DFT results

Within HSE, ZrGaAl₂ [I4/mmm, no. 139] (at a pressure of 15 GPa) is found to have an average DOS within approximately ±0.2 eV of the Fermi level of 0.242 states/eV per atom and an average band velocity magnitude at EF of 8.185 10⁵ m/s. Zr8Ni3Ge [P422] was studied in GGA-PBEsol, where its bulk elastic modulus equals 127 GPa. PtMo₂S₃Se₃ [P3m1, no. 156] was studied in DFT-LDA (remark: doubtful: it includes the strain energy of another functional's geometry), where its ΔEf equals -0.51 eV per atom. Within r2SCAN+rVV10, Co2RuAl3 [P4/mmm] (remark: doubtful: it includes the strain energy of another functional's geometry) is found to have a ΔEf of -0.60 eV per atom. InB4P4Sb [I-4] was studied in r²SCAN, where its electron band mass equals 0.36 m0. GaAl₂AsBi₂ [P3m1, no. 156] (same cell size and shape as GaAl₂AsSb₂) was studied in DFT-LDA, where its calculated Eg equals 0.00 eV. Within rev-vdW-DF2, Hg4Sn3PbS4 [P3m1] (remark: doubtful: the cell and its end members may not have kept one structure) is found to have a formation energy referenced to the P3m1 phases of HgSnS and HgPbS of -2.624 meV atom⁻¹. Within optPBE-vdW, CmCo₂ [Fd3̄m, no. 227] (in the CmPt2 lattice) is found to have a total magnetic moment per atom of 3.03 Bohr magnetons per atom. YNbAl₄ [F4̄3m, no. 216] was studied in HSE, where its bulk elastic modulus equals 113 GPa. KInO₂ [R3m, no. 160] was studied in GGA-PBEsol, where its volume equals 14.5 Å3/atom. Sr₂RuTlO₆ [Fm3̄m, no. 225] was studied in HSE (remark: not the ground state), where its calculated Eg equals 1.79 eV. Within DFT-LDA, iron monoaluminide [Imma, no. 74] (+1% (001) biaxial strain) is found to have an average DOS within approximately ±0.2 eV of the Fermi level of 0.881 states/eV per atom, an average band velocity magnitude at EF of 2.743 10⁵ m/s, a spin polarisation near the Fermi level of -44.10 % and a maximum site-projected spin moment of 1.813 Bohr magnetons. Experimentally, unstrained FeAl (Pm-3m) has an ordered moment of 0 μB (for Fe). Within MACE-MPA-0 (machine-learned potential), NaInRuH₆ [P312, no. 149] is found to have a C44 of 14.12 GPa, a Poisson's ratio (Hill) of 0.316, a speed of sound (longitudinal, polycrystalline) of 4.688 km/s, an aggregate shear-wave velocity VS of 2.431 km/s and a Debye temperature (elastic) of 361.3 K. NaLi₃Sr₂S₄ [Cm, no. 8] was studied in GGA-PBEsol, where its volume equals 21.0 Å3/atom. Within TM, rhombohedral bismuth ferrite [R3c, no. 161] (-1% axial strain in the [0001] direction) is found to have a total magnetic moment per atom of 0.00 Bohr magnetons per atom. Experimentally, BiFeO3 (perovskite) has a saturation moment per atom of 0.01 μB (in a saturating field, 5 K, weak ferromagnetism of canted antiferromagnet, epitaxial film, SQUID magnetometry). Within rVV10, BiSe2S3F [P1] is found to have a lowest optical phonon frequency at Γ (imaginary shown as negative) of 31.81 cm^-1.